Simulation summary

With PBE, we obtain for tetragonal SnNiPF (P4/mmm) (P = 4 GPa) a magnetization M of 0.19 μB/atom.

When NiFe (alloy, Fm-3m) is measured, the saturation moment per atom is 1.64 μB (magnetic induction). With LAK, we obtain for L10 NiFe (P4/mmm) a magnetization M of 1.79 μB/atom.

With PBEsol, we obtain for orthorhombic InGa2TiSb4 (Pmm2) a magnetization M of 0.12 μB/atom.

Calculations on Co2Ge (Pnma) (-2% biaxial strain in the (010) plane) with PBEsol yield a magnetization M of 0.27 μB/atom.

Calculations on orthorhombic HfWV2O8 (Cmm2) with PBEsol+U yield a magnetization M of 0.33 μB/atom.

Calculations on cubic Ni3Cd2Si3P6 (I-43m) with PBE yield a magnetization M of 0.00 μB/atom.

With PBE+rVV10L, we obtain for cubic Mo4GaSe8 (under biaxial strain of +1% in the (111) plane) (remark: doubtful: the cells may differ in a second way, such as a distortion that only some of them made, so their differences needn't come from the stated change) a magnetization M of 0.08 μB/atom.

With PBEsol, we obtain for orthorhombic Ca2RuO4 (Cmce) a magnetization M of 0.17 μB/atom.

Calculations on hexagonal AgMnO2 (P6_3/mmc) with r2SCAN yield a magnetization M of 1.00 μB/atom.

In the lab, CdCr2Se4 (spinel, Fd-3m) shows a saturation moment per atom of 0.849 μB (single crystal, 4.2 K, flux grown). Calculations on cubic CdCr2Se4 (Fd-3m) (at the lattice parameters of CdCr2S4) with r2SCAN yield a magnetization M of 0.86 μB/atom.

Calculations on hexagonal Co5Ni2SiGe3 (P-6m2) (P = 3 GPa) with r2SCAN yield a magnetization M of 0.40 μB/atom.

With rVV10, we obtain for orthorhombic MnFe2Co (Cmmm) (under biaxial strain of +4.5% in the (100) plane) a magnetization M of 1.80 μB/atom.

With PBE, we obtain for orthorhombic PtCo3Si4 (Amm2) (under biaxial strain of +1% in the (010) plane) a magnetization M of 0.20 μB/atom.

With SCAN, we obtain for tetragonal Sr2ZrRuO6 (I4/m) a magnetization M of 0.00 μB/atom.

In experiments on Ba2FeMoO6 (Fm-3m), the saturation moment per atom is 0.372 μB (polycrystal, 10 K, SQUID magnetometry). Calculations on tetragonal Ba2FeMoO6 (P4/mmm) with PBE yield a magnetization M of 0.38 μB/atom.

With LDA, we obtain for CsCl-type FeAl a magnetization M of 0.34 μB/atom.